Computed values

Crystal; Symmetry; Case; Theory; Remark; Result; experimental value
In5BiTe9; Cm; -; r2SCAN+D3(BJ); -; calculated lowest direct band-gap energy E_dir 0.661 eV; -
Cs2RbAsF6; Fm-3m; +1.2% biaxial strain in the (110) plane; hybrid DFT (HSE06); -; "calculated lowest direct band-gap energy E_dir 5.835 eV; strain energy Es 0.548 meV/atom; mean in-plane stress σ∥ (positive = tensile) 0.488 GPa"; -
TaReS2Se2; -; sheet; DFT (LDA); -; calculated lowest direct band-gap energy E_dir 1.450 eV; -
C6H4S4; P-1; at 1.5 GPa; GW (G0W0@r2SCAN); -; calculated lowest direct band-gap energy E_dir 3.310 eV; -
GaAl5P5Sb; P3m1; on the lattice of GaAl5P5As; hybrid DFT (HSE06); -; calculated lowest direct band-gap energy E_dir 1.022 eV; -
Rb2K2AuBr2Cl; P2/m; +3.6% biaxial strain in the (001) plane; hybrid DFT (HSE06); -; "calculated lowest direct band-gap energy E_dir 3.788 eV; strain energy Es 5.080 meV/atom; mean in-plane stress σ∥ (positive = tensile) 0.603 GPa"; -
B5PAs2Sb2; I-4m2; -; DFT (PBEsol); -; calculated lowest direct band-gap energy E_dir 0.478 eV; -
Li3AsO4; P-43n; +3% biaxial strain in the (001) plane; hybrid DFT (HSE06); -; "calculated lowest direct band-gap energy E_dir 5.859 eV; median photon energy of the optical transitions 12.40 eV; strain energy Es 7.047 meV/atom; mean in-plane stress σ∥ (positive = tensile) 3.803 GPa"; -
CaAl2S4; I422; +1.6% uniaxial strain along [100]; hybrid DFT (HSE06); -; calculated lowest direct band-gap energy E_dir 4.785 eV; CaAl2S4 (Fddd): optical gap = 4.83 eV (at 13 K, by optical absorption, on a single crystal)
Y2SnTe4; Cm; -; DFT (LDA); -; calculated lowest direct band-gap energy E_dir 0.847 eV; -
NaCd2GaO4; I-42m; -; HSE12; -; calculated lowest direct band-gap energy E_dir 2.948 eV; -
Al3BAs4; Cm; -; r2SCANh; -; calculated lowest direct band-gap energy E_dir 1.696 eV; -
Ba3Sr2CdO6; C2; -; hybrid DFT (HSE06); -; calculated lowest direct band-gap energy E_dir 3.859 eV; -
LaAuO3; Ama2; -; r2SCAN0; -; calculated lowest direct band-gap energy E_dir 4.439 eV; -
cadmium hafnate (CdHfO3); R-3; -; B1WC; -; calculated lowest direct band-gap energy E_dir 4.490 eV; -
Ca2ScO3F; P4/nmm; on the lattice of Sr2ScO3F; hybrid DFT (HSE06); -; calculated lowest direct band-gap energy E_dir 4.804 eV; -
C22H24S2; P-1; at 0.5 GPa; rVV10; -; calculated lowest direct band-gap energy E_dir 2.495 eV; -
In4BP5; R3m; on the lattice of Ga4BP5; hybrid DFT (HSE06); doubtful; calculated lowest direct band-gap energy E_dir 0.527 eV; -
C8H26Al2N4; P-1; +2% biaxial strain in the (001) plane; HSE06+D3; -; calculated lowest direct band-gap energy E_dir 5.119 eV; -
sodium octafluorotantalate (Na3TaF8); C2/c; at 6 GPa; hybrid DFT (HSE06); -; calculated lowest direct band-gap energy E_dir 6.813 eV; -
CsRb2Ag3As2; R-3m; -4.5% biaxial strain in the (0001) plane; DD-RSH-CAM; -; calculated lowest direct band-gap energy E_dir 2.062 eV; -
C2H6Cd; P2_1/c; +2.25% shear strain between [010] and [100]; HSE06+D3; -; "calculated lowest direct band-gap energy E_dir 4.968 eV; strain energy Es 0.061 meV/atom; τ 0.089 GPa"; -
KNCO; R3m; -; mBJ; -; calculated lowest direct band-gap energy E_dir 8.399 eV; -
Cs3VTe4; I-43m; -; DFT (PBEsol); -; calculated lowest direct band-gap energy E_dir 0.865 eV; -